First-principles data

crystal & symmetry & method & remark & E_form [eV atom⁻¹] & lab value \\
\hline
ordered CdS0.75Te0.25 & Cm, #8 & LAK & doubtful: it includes the strain energy of another functional's geometry & -0.81 & - \\
CsAgPbF6 & P312, #149 & GAM & - & -2.14 & - \\
NiSbTe & P213 & MACE-MPA-0 (machine-learned potential) & - & -0.22 & - \\
Sc3PdPt2Sn3 & P-62m, #189 & MS2 & - & -1.05 & - \\
BeHg3Te3S & Pm, #6 & mBEEF & - & -0.25 & - \\
Sc4CoCu3 & P4/mmm, #123 & DFT-PBEsol & - & -0.29 & - \\
BaSrCa2Sb2O & Imm2 & DFT-r2SCAN & - & -1.83 & - \\
SrRhZn & P4/nmm & DFT-HSE06 & doubtful: it includes the strain energy of another functional's geometry & -0.47 & - \\
Mo2VO6 & P42/mnm, #136 & BEEF-vdW & doubtful: it includes the strain energy of another functional's geometry & -2.05 & - \\
Ru3Pt2Ag & Cm, #8 & DFT-PBEsol & - & 0.17 & - \\
Sc2Ti2Sn2N & I4/mmm, #139 & DFT-HSE06 & doubtful: it includes the strain energy of another functional's geometry & -1.02 & - \\
NiAs-type MgSe & - & MS2 & doubtful: it includes the strain energy of another functional's geometry & -1.35 & MgSe (Fm-3m): formation enthalpy = -293 kJ/mol (powder, tabulated experimental enthalpy) \\
TiTcPtAl & F-43m, #216 & DFT (LDA) & - & -0.85 & - \\
Nb2MoSe4Te2 & P3m1, #156 & MS-PBEl & doubtful: it includes the strain energy of another functional's geometry & -0.62 & - \\
Rh5Si3 & Pbam & DFT-r2SCAN & - & -0.77 & - \\
La4PdPSe2 & P2/m & DFT-HSE06 & - & -1.76 & - \\